r2SCAN meta-GGA predicts that a slab cut parallel to the (100) plane of HfAgZn (thickness ≈ 8 Å, indices referred to the ordered cell, Pd substituted for the outermost Ag) has a calculated band gap Eg of 0.00 eV. r²SCAN+D3(BJ) gives a sheet of HfZrTaS6 in Cm (1 layer) a calculated band gap Eg of 0.00 eV. r²SCAN+SOC predicts that a (010)-oriented monoclinic Si3CSn2 surface in #8 (slab thickness = 7.7 Å) has a calculated band gap Eg of 0.00 eV. r²SCAN+rVV10 predicts that a (110)-oriented tetragonal Ir2PtNiAl4 surface in #99 (slab thickness = 6.2 Å) has a calculated band gap Eg of 0.00 eV. HISS gives triclinic HfTi3CN2 in #1 a calculated band gap Eg of 0.00 eV. HSE12 gives a (110)-oriented tetragonal Hf2ZrNi surface in #123 (slab thickness = 11.2 Å) a calculated band gap Eg of 0.00 eV. HSE06+D3(BJ) gives a freestanding sheet of rhombohedral Nb3VTe8 in #166 (layer count 1) (remark: not the ground state) a calculated band gap Eg of 0.00 eV. DFT (PBEsol) gives a slab cut parallel to the (010) plane of TiRh2 (about 12 Å thick, with tantalum in place of the outermost titanium) a calculated band gap Eg of 0.00 eV. HSE06 hybrid DFT predicts that trigonal Ta2W in #164 has a calculated band gap Eg of 0.00 eV. HSE06 hybrid DFT gives a (110) film of Ga2PAs (about 10 Å thick, with N for the outermost As) (remark: doubtful: the cells may differ in a second way, such as a distortion that only some of them made, so their differences needn't come from the stated change) a calculated band gap Eg of 0.85 eV. HSE06+D3(BJ) gives monoclinic Ti2VSn2S10 in #12 a calculated band gap Eg of 0.70 eV. HSE06 hybrid DFT gives hexagonal ScPdSi in #187 a calculated band gap Eg of 0.00 eV. When ScPdSi (Pnma) is measured, the band gap is 0 eV (a metal, no gap). rev-vdW-DF2 predicts that a (110)-oriented tetragonal MgPd5Al4 surface in #123 (slab thickness = 6.4 Å) has a calculated band gap Eg of 0.00 eV. HSEsol gives the (0001) surface of MoZn3 in P63/mmc (11.1 Å film) a calculated band gap Eg of 0.00 eV. revTPSS gives monoclinic vanadium monoboride (VB) in #11 a calculated band gap Eg of 0.00 eV. When VB (Cmcm) is measured, the band gap is 0 eV (metallic, no gap). HSE06 hybrid DFT predicts that a (010)-oriented orthorhombic SnSi3C surface in #44 (slab thickness = 7.5 Å) has a calculated band gap Eg of 0.00 eV. HSE06 hybrid DFT gives a (10-10)-oriented hexagonal IrAl2 surface in #189 (slab thickness = 6.1 Å) a calculated band gap Eg of 0.00 eV. PBEsol+DMFT predicts that La2IrPd in Fm-3m has a calculated band gap Eg of 0.00 eV. MN12-SX gives trigonal HfMo2S6 in #162 a calculated band gap Eg of 0.00 eV. PBEsol+DMFT gives a sheet of RuS in P4/nmm (1 layer) a calculated band gap Eg of 0.00 eV. HLE17 gives a (100)-oriented orthorhombic Ti3PdAl2 surface in #65 (slab thickness = 3.8 Å) a calculated band gap Eg of 0.00 eV. HISS+SOC predicts that a (11-20)-oriented rhombohedral ordered Mg0.25Zn0.75Se0.75Te0.25 surface in #160 (slab thickness = 10.3 Å) has a calculated band gap Eg of 2.81 eV. HSEsol gives Ca3YHf2As6 in C2/m a calculated band gap Eg of 0.00 eV. HSE12 predicts that a sheet of α-ZrI2 in P21/m (2 layers) has a calculated band gap Eg of 0.92 eV. Experiment gives bulk ZrI2 (α (β-MoTe2 type), P21/m) a band gap of 0.1 eV (approximate, electrical).